## cubic Ag₃Al₂V₃O₁₂ [Ia-3d]
r2SCAN+rVV10 results
volume: 11.4 Å³ per atom

## tetragonal ZnAl₂GeAs₄ [I-42m]
HSE06 results
volume: 22.8 Å³ per atom

## tetragonal ordered AlSb₀.₅As₀.₅ [P-4m2]
r2SCAN+rVV10 results
volume: 25.8 Å³ per atom

## Na2Sc6S9 [P-31m]
r2SCAN results
volume: 20.4 Å³ per atom

## cubic Zr₄Ni₄Sn₃Sb [P-43m]
r2SCAN+rVV10 results
volume: 18.8 Å³ per atom

## trigonal RhCu₂Be₃ [P-3m1]
r2SCAN results
volume: 9.9 Å³ per atom

## orthorhombic Ti₈C₂N₅ [Immm]
r2SCAN results
volume: 10.2 Å³ per atom

## cubic Hf₁₆Ni₃₁CdAl₁₆ [I-43m]
PBEsol results
volume: 13.8 Å³ per atom

## orthorhombic RhPd₃SnTe [Pmn2₁]
r2SCAN+rVV10 results
volume: 17.4 Å³ per atom

## cubic Mg₆Pt₅Zn₂ [Fd-3m], spin-paired calculation
r2SCAN results
volume: 16.5 Å³ per atom

## triclinic Cs₂Ge₂SiO₇ [P-1]
r2SCAN+rVV10 results
volume: 17.2 Å³ per atom

## CsKBa5Nb8O26 [P4/mmm]
r2SCAN results
volume: 15.9 Å³ per atom

## SnO [P4/ncc]
r2SCAN+rVV10 results
volume: 21.0 Å³ per atom
experimental value: SnO (P4/nmm): volume = 17.46 Å³/atom (diffraction)

## triclinic Pd₁₅CuBeBi₇ [P1]
r2SCAN results
volume: 17.9 Å³ per atom

## monoclinic RhPtAs₄ [P2₁/c]
r2SCAN results
volume: 17.8 Å³ per atom

## monoclinic Cs₂KLaF₆ [P2₁/c]
r2SCAN results
volume: 22.7 Å³ per atom